Computed values

According to DFT (PBE), Sn₃HfO₈ in Pmmm, No. 47 (at a pressure of 4.5 GPa) (remark: doubtful) has a direction-averaged hole mass mh (harmonic mean) of 1.777 m0.
According to PET-MAD-S 1.6 (machine-learned potential), WMoO6 in P4/mmm (remark: without LO-TO splitting) has a highest Γ-point phonon frequency of 941 cm^-1.
According to SevenNet-0 (machine-learned potential), Se in P3221 (at 4.5 GPa) has a H − H(C2/m) of -70.26 meV/atom.
According to rev-vdW-DF2, Sn₂TiS₄Se₂ in P3m1, No. 156 (under +6.75% shear between [11̄00] and [0001]) has an energy difference ΔE with respect to the unstrained lattice of 3.621 meV/atom and a shear component of the stress tensor of 0.807 GPa.
According to DFT (PBE), VNaO₂ in C2/m, No. 12 has a mean distance between the vanadium site and the 4 closest atoms of 2.045 angstrom.
According to DFT (PBEsol), Al₂B₂N₃Sb in P3m1, No. 156 has a ΔEf of -0.4 eV atom⁻¹.
At the DFT (PBE) level, ordered GeS₀.₅Se₀.₅ in R3̄m, No. 166 shows a lowest Γ-point phonon frequency excluding acoustic modes (imaginary reported as negative) of -112.4 cm^-1.
According to MS2, ScLaO₃ in P3m1, No. 156 (remark: doubtful: it includes the strain energy of another functional's geometry) has a ΔEf of -3.4 eV atom⁻¹.
At the DFT (PBE) level, PNbSe₄ in Cmmm, No. 65 shows an electronic density of states at the Fermi level N(EF) of 0.378 states/eV per atom.
At the PET-MAD-S 1.6 (machine-learned potential) level, ZrSiC2 in P3m1 shows a Voigt–Reuss–Hill shear modulus of 72.20 GPa, an E_VRH of 188.7 GPa, a single-crystal elastic constant C11 of 288.6 GPa, a single-crystal elastic constant C12 of 87.33 GPa, a single-crystal elastic constant C13 of 92.52 GPa and a single-crystal elastic constant C33 of 347.6 GPa.
According to DFT-LDA, In₂Te₅ in I4/m, No. 87 (+1.5% uniaxial deformation along [001]) has a volume per atom of 33 Å³ per atom. Experimentally, unstrained In2Te5 (C2/c) has a volume of 35.19 Å³/atom (diffraction).
According to PBE+D3(BJ), PtVTe₄ in P2/m, No. 10 (biaxial ε∥ = -2%, (001) plane) has an a of 5.534 angstrom, a b-axis lattice constant of 3.758 angstrom, a c-axis lattice parameter of 7.003 angstrom, a crystallographic density Dx of 8.630 g cm⁻³, a ⟨dNN⟩ of 2.687 angstrom and a shortest Te nearest-neighbour distance of 2.672 angstrom.
According to GFN1-xTB (tight binding), Pb2SeTe in P4/mmm (+1.5% uniaxial strain along [110]) has a lowest Γ-point phonon frequency excluding acoustic modes (imaginary reported as negative) of -100.3 cm^-1.
According to DFT-LDA, B1 PbTe (at a pressure of 1 GPa) has a calculated minimum direct band gap of 0.517 eV. Experiment gives PbTe (rocksalt, Fm-3m) at ambient pressure a smallest direct gap of 0.32 eV (300 K, direct).
According to DFT (PBE), SnZrSr₂O₆ in P4/m, No. 83 has a CBM effective mass of 0.45 m0.
At the MACE-MPA-0 (machine-learned potential) level, Ga₂V in P6₄22, No. 181 shows a ΔEf of -0.1 eV atom⁻¹.
According to hybrid DFT (HSE06), a two-dimensional (2D) nanosheet of CrSBr has an IP of 7.1 eV.
At the PET-OMAD-S (machine-learned potential) level, CoNiAl2 in P4/mmm (at 4.5 GPa) (remark: without LO-TO splitting) shows a highest Γ-point phonon frequency of 391 cm^-1.
According to DFT (PBE), LuPtSn2 in P4/mmm has a volume per atom of 22 Å³ per atom.
According to PET-OMat-S (machine-learned potential), Co₂RhRu in P3m1, No. 156 (+1.5% (0001) biaxial strain, out-of-plane dimension fixed) has an energy difference ΔE with respect to the unstrained lattice of 8.958 meV/atom and an average in-plane stress (σxx + σyy)/2 (tensile > 0) of 7.325 GPa.
At the DFT (r2SCAN) level, SnHgSeTe in Pmm2 (+4.5% uniaxial strain along [010]) shows a DOS near EF (about ±0.2 eV) of 0.204 states/eV per atom, an average Fermi velocity of 6.901 10⁵ m/s and a σ (uniaxial, tension positive) of 3.078 GPa.
According to PET-OMAD-S (machine-learned potential), WTaGeSi₃ in Amm2, No. 38 has a volume per atom of 14 Å³ per atom.
According to DFT (PBEsol), GaCl2 in Pnna has an a of 7.080 angstrom, a b-axis lattice constant of 9.462 angstrom, a c-axis lattice parameter of 9.495 angstrom, a crystallographic density Dx of 2.937 g cm⁻³ and a ⟨dNN⟩ of 2.332 angstrom. When it is measured, a = 7.223, b = 9.721, c = 9.542 Å (diffraction, on the paper's own axes) and the density is 2.7 g/cm³.
At the PBE+D3(BJ) level, Li2P3 in C2/m shows a CBM effective mass of 0.32 m0.
According to WC, CoCu3 in R-3m has a calculated energy band gap of 0.0 eV.
At the AM05 level, HfSiC₂ in P3m1, No. 156 (-1% uniaxial deformation along [0001]) shows a volume per atom of 13 Å³ per atom.
At the DFT (PBEsol) level, In₃ScO₆ in Cm, No. 8 shows a CBM effective mass of 0.25 m0.
At the DFT (r2SCAN) level, ordered SrHf₀.₅Ti₀.₅O₃ in Amm2, No. 38 (biaxial ε∥ = +0.75%, (001) plane) (remark: doubtful) shows a direction-averaged hole mass mh (harmonic mean) of 1.351 m0.
At the DFT (PBEsol) level, FeMnGe₄ in I422, No. 97 (+2% (100) biaxial strain, out-of-plane dimension fixed) shows a ⟨dNN⟩ of 2.530 angstrom, a shortest Ge nearest-neighbour distance of 2.545 angstrom and a longest Ge bond length in the first coordination shell of 3.178 angstrom.
According to AM05, Na₂GeO₃ in Cmc2₁, No. 36 (at a pressure of 20 GPa) has a direction-averaged hole mass mh (harmonic mean) of 1.100 m0.
At the MACE-MPA-0+D3(BJ) (machine-learned potential) level, ordered In₀.₂₅Ga₀.₇₅Te₀.₂₅Se₀.₇₅ in P3m1, No. 156 (biaxial ε∥ = +2%, (0001) plane) shows an energy difference ΔE with respect to the unstrained lattice of 5.399 meV/atom and an average in-plane stress (σxx + σyy)/2 (tensile > 0) of 1.545 GPa.
According to MACE-MPA-0 (machine-learned potential), Nb₂AlKO₆ in P4/mmm, No. 123 has a volume per atom of 13 Å³ per atom.